Simulation summary

crystal, symmetry, system, method, remark, result, experimental value
monoclinic Al₅In₃P₄As₂Sb₂, "Cm, monoclinic", -, B3LYP, -, calculated VBM–CBM gap 1.69 eV, -
TeSe3, Im-3m, -, PBEsol, -, ρ 6.318 g/cm3; nearest-neighbor distance averaged over all atoms 2.882 Å; mean separation ⟨d⟩ between tellurium and its 6 closest neighbors 2.882 Å; mean separation ⟨d⟩ between selenium and its 6 closest neighbors 2.882 Å, -
Pt2GeSi, Pmc21, "(010) surface, 6.1 Å film", PBE, -, DOS within ~0.2 eV of EF 0.572 states/eV per atom, -
monoclinic NiAl₇, "C2/m, monoclinic", "neutral N interstitial defect (Nᵢ), 32-atom supercell", r²SCAN, -, DOS within ~0.4 eV of EF 0.337 states/eV per atom, -
triclinic SnGeSi₂O₈, "P1, triclinic", -, PBE, -, electron effective mass 0.79 m₀, -
ZrTe2, P-3m1, "sheet, 3 layers", LDA, -, work function Φ 5.15 eV, -
trigonal AlGaNP, "P3m1, trigonal", -, PBEsol, -, c44 48.39 GPa, -
trigonal Sb₂STe₂, "P3m1, trigonal", "P atom occupying a S lattice site (P_S) (site 2 of 3), 1-in-9 replacement", PET-OMAD-S+D3(BJ) (machine-learned potential), -, ΔE_sub 0.90 eV, -
Cu2CdSn, P-6m2, "(11-20) surface, 6.3 Å film", PBEsol, -, work function Φ 4.38 eV, -
trigonal Sn₃Ge₂Si, "P3m1, trigonal", "neutral Si vacancy defect (Vac_Si), 24-atom supercell, elemental reference states", PBEsol, -, E_f 0.08 eV, -
4H-ZnS, -, "neutral Zn vacancy defect (Vac_Zn) (site 1 of 2), 32-atom simulation cell, +1.6% equibiaxial strain parallel to (0001)", PBE, "doubtful: the moment doesn't fit the electron count, so bands are partly filled on this k-mesh", total magnetic moment per cell 1.272 Bohr magnetons; maximum atom-resolved spin moment 0.133 Bohr magnetons, -
orthorhombic CrSBr, "Pmmn, orthorhombic", "2D form, 1 ML", PW91+U, -, net magnetic moment μ 1.00 μ_B/atom, -
orthorhombic Ga₃PAs₂, "Imm2, orthorhombic", "(100) surface plane, 4.0 Å slab", PBE0@PBE, -, ionisation energy 6.15 eV, -
Ni, -, -, LDA, -, DOS within ~0.2 eV of EF 1.650 states/eV per atom; mean Fermi speed 2.893 10⁵ m/s; spin polarization near EF -79.64 %; maximum atom-resolved spin moment 0.622 Bohr magnetons, "ordered moment = 0.6 μB (for Ni, reduced to saturation at 0 K)"
monoclinic InGaAl₂Sb₂As₂, "Pm, monoclinic", -, LDA, -, incompressibility 60 GPa, -
PbFCl-type ZrOS, -, "(100) surface plane, 19.9 Å slab", r2SCAN+D3(BJ), -, EA 4.65 eV, -